| formula | symmetry | system | theory | result | experiment |
|---|---|---|---|---|---|
| cubic VFeSb | - | - | PET-OMat-S (machine-learned potential) | K0 150 GPa | - |
| Mg2Zn4SSe2Te3 | Pm | - | PBEsol | formation enthalpy -0.7 eV/atom | - |
| SrAg5 | P6/mmm | -3% equibiaxial strain in (11-20) | optB88-vdW | cell volume per atom 21 Å³ per atom | unstrained SrAg5 (P6/mmm): volume = 21.29 Å³/atom (diffraction) |
| RbK2H2F | I4/mmm | +1.5% equibiaxial strain in (001) | optB88-vdW | computed direct band gap 3.881 eV | - |